Computed values

YSb3Se6 (P2_1/m)
functional: HSE06 hybrid DFT
theoretical energy gap: 1.23 eV

Th6PtC4 (Cmcm)
functional: HSE06 hybrid DFT
theoretical energy gap: 0.00 eV

Au (Fm-3m)
functional: r2SCAN meta-GGA
theoretical energy gap: 0.00 eV
experimental value: band gap 0 eV (a metal, no gap)

wurtzite-derived Zn2SbN3, start: HSE06
functional: G₀W₀@HSE06 with spin-orbit coupling
theoretical energy gap: 1.84 eV
experimental value: Zn2SbN3 (alloy, P63mc): band gap 1.55 eV (film, 4.25 K, near-band-edge photoluminescence)

IrY6O12 (R-3)
functional: HSE06 hybrid DFT
theoretical energy gap: 2.20 eV

AgCaAs (Pnma), start: HSE06
functional: GW (G₀W₀@HSE06)
theoretical energy gap: 0.36 eV

HgCu3I3 (C2/m)
functional: HSE06 hybrid DFT
theoretical energy gap: 2.97 eV

Ag2SnCl6 (R-3)
functional: HSE06 hybrid DFT
theoretical energy gap: 3.44 eV

GaLuO3 (P6_3cm)
functional: HSE06 hybrid DFT
theoretical energy gap: 4.62 eV

SnCdCu2Te2Se2 (C2)
functional: HSE06 hybrid DFT
theoretical energy gap: 0.69 eV

SrGa4Se7 (Pc)
functional: r2SCAN+rVV10
theoretical energy gap: 2.12 eV

Sc2TeI2 (R-3m)
functional: r2SCAN+rVV10
theoretical energy gap: 0.00 eV

Mg2VO3 (P-3m1)
functional: HSE06 hybrid DFT
theoretical energy gap: 3.26 eV

Gd3Sc5O12 (Ia-3d)
functional: HSE06 hybrid DFT
theoretical energy gap: 5.54 eV

BeZn3O4 (I-42m)
functional: HSE06 hybrid DFT
theoretical energy gap: 3.39 eV

BSe (R-3m)
functional: HSE06 hybrid DFT
theoretical energy gap: 2.66 eV

LaTmO3 (Pnma)
functional: HSE06 hybrid DFT
remark: 4f levels left out
theoretical energy gap: 6.45 eV

LiYW2O8 (P2/c)
functional: HSE06 hybrid DFT
theoretical energy gap: 5.12 eV

Ta2Sr2O7 (Cmcm)
functional: r2SCANh
theoretical energy gap: 4.33 eV
experimental value: band gap 4.5 eV

Ti8O2N3 (R-3m)
functional: r2SCAN meta-GGA
theoretical energy gap: 0.00 eV

MgAgAs (Pnma)
functional: HSE06 hybrid DFT
theoretical energy gap: 0.00 eV

CaZn2P2 (P-3m1)
functional: G0W0 with spin-orbit coupling
theoretical energy gap: 1.74 eV

Fe2Li (Fd-3m)
functional: r2SCAN meta-GGA
theoretical energy gap: 0.00 eV

GaCdAsS (R3m)
functional: r2SCAN meta-GGA
theoretical energy gap: 1.00 eV